DFT-PBE gives IrRhCo2 in R-3m a ΔH_f of 0.1 eV atom⁻¹.
mBJ predicts that Zr3Ge3N8 in R3 has a computed direct band gap of 3.130 eV.
PET-OMAD-S (machine-learned potential) gives InGaP2 in P-4m2 (constrained to the InGaAs2 lattice) (remark: without LO-TO splitting) a maximum zone-center phonon frequency (no LO-TO splitting) of 286 cm^-1. Experiment gives unstrained InGaP2 (alloy, F-43m) a highest zone-centre phonon of 372 cm⁻¹ (infrared transmission).
DFT-PBEsol predicts that Mg2SiO4 in Fd-3m has a computed VBM–CBM gap of 4.9 eV. Experiment gives Mg2SiO4 (forsterite, Pnma) a band gap of 8.8 eV (298 K, approximate value).
DFT-PBE predicts that Hf2ZrSiO8 in P-4m2 (at 1.5 gigapascals) has a computed VBM–CBM gap of 1.7 eV.
revTPSS predicts that TiSiGe in C2/m (under biaxial strain of -1.2% in the (001) plane) (remark: doubtful: the result may have an error that comes from the set-up or the analysis) has an elastic strain energy of 8.280 meV atom⁻¹ and a half-trace of the in-plane stress tensor (compression negative) of -3.303 GPa.
rev-vdW-DF2 predicts that ZnB4Sn in Pmmm has a DOS within ~0.2 eV of E_F of 0.251 states/eV per atom.
DFT-PBEsol predicts that SnOSe in P213 has an average volume per atom of 17 Å³/atom.
Stillinger-Weber (force field) predicts that Cd4SSeTe2 in P3m1 (under biaxial strain of -1.5% in the (0001) plane) has an elastic strain energy of 3.917 meV atom⁻¹ and a half-trace of the in-plane stress tensor (compression negative) of -1.404 GPa.
DFT-r2SCAN gives rocksalt lead(II) selenide a Hill-averaged shear modulus G_H of 29.55 GPa, a Young's modulus E in the Hill approximation of 74.44 GPa, a second-order elastic constant C11 of 128.2 GPa, a second-order elastic constant C12 of 13.39 GPa and a second-order elastic constant C44 of 18.30 GPa. Measurements on it find a shear modulus of 25.3 GPa (300 K, ultrasonic pulse-echo), a Young's modulus of 66.9 GPa (clausthalite), a C11 of 123.7 GPa (300 K), a C12 of 19.8 GPa (rock salt, 195.8 K) and a C44 of 15.9 GPa (rock salt, 298 K).
TPSS predicts that Ge3Sn3N8 in Pm has an average electron effective mass of 0.17 m0.
rev-vdW-DF2 predicts that WMoSe2Te2 in P3m1 has a computed VBM–CBM gap of 0.5 eV.
PET-OMat-S (machine-learned potential) predicts that VMoGeSi3 in Amm2 has a Hill-averaged shear modulus G_H of 132.1 GPa, a Young's modulus E in the Hill approximation of 315.8 GPa, a VRH Poisson's ratio of 0.195, a polycrystalline longitudinal elastic wave velocity v_l of 7.537 km s⁻¹, an aggregate shear-wave velocity V_S of 4.640 km s⁻¹ and a θ_D from elastic constants of 637.0 K.
rev-vdW-DF2 predicts that α-Bi2SeO5 (under biaxial strain of -4.5% in the (100) plane) has an average electron effective mass of 0.77 m0.
DFT-PBE predicts that NbPtS2Se2 in P2/m (remark: doubtful: it includes the strain energy of another functional's geometry) has a ΔH_f of -0.5 eV atom⁻¹.
DFT-PBE gives Sr2ZrRuO6 in P4/mbm a computed VBM–CBM gap of 0.0 eV.